Calculated properties

With GGA-PBEsol, we obtain for Os₂Ir (No. 12) a mean Os-site bond distance (CN = 13) of 2.781 Å.

Calculations on MoTiSn₂Se₈ (No. 12) with OFR2 yield an electronic density of states near the Fermi level (within about 0.4 eV) of 0.532 states/eV per atom.

With HSE, we obtain for CsCu2P (I41/amd) (at 1 GPa) a theoretical direct band gap of 1.976 eV.

Calculations on Cs3KAg2As2 (Pm) with GGA-PBEsol yield a wavenumber of the lowest-lying optical phonon at the Brillouin zone centre (negative if imaginary) of 41.90 cm^-1.

With GGA-PBEsol, we obtain for platinum (Pt) (-3.6% uniaxial strain along [001]) a cell volume per atom of 15.1 Å³/atom. In the lab, unstrained Pt (Fm-3m) shows a volume of 15.09 Å³/atom (diffraction).

With r²SCAN, we obtain for ordered Sn₁.₅Ge₃.₅C (No. 8) a mean C-site bond distance (CN = 4) of 2.072 Å.

Calculations on TiTaW₄ (No. 216) with GGA-PBEsol yield a cell volume per atom of 16.9 Å³/atom.

With r²SCAN, we obtain for MgAlInS₂Te₂ (No. 5) (remark: doubtful) a directional harmonic mean hole mass ⟨1/m_h*⟩⁻¹ of 0.619 m_0.

Calculations on V₂Mn₄GeSi (No. 123) (P4/mmm order with 100% unlike pairs) with r²SCAN (remark: doubtful) yield a net magnetic moment μ of 0.25 μB/atom.

With r²SCAN, we obtain for Cu2SnTe3 (Cc) a shortest bond length from Te to its first coordination sphere of 2.566 Å and a d_max from Te to its first coordination shell of 2.868 Å.

Calculations on V8Ni (I4/mmm) with MACE-MPA-0 (machine-learned potential) yield a VRH shear modulus G of 49.48 GPa, a modulus of elasticity (Hill average) of 136.8 GPa, a C11 of 269.1 GPa, a C12 of 152.8 GPa, a C13 of 154.6 GPa and a C33 of 275.2 GPa.

Calculations on Ti₂PtSe₆ (No. 12) (at 1.5 GPa) with rVV10 yield a theoretical E_g of 0.00 eV.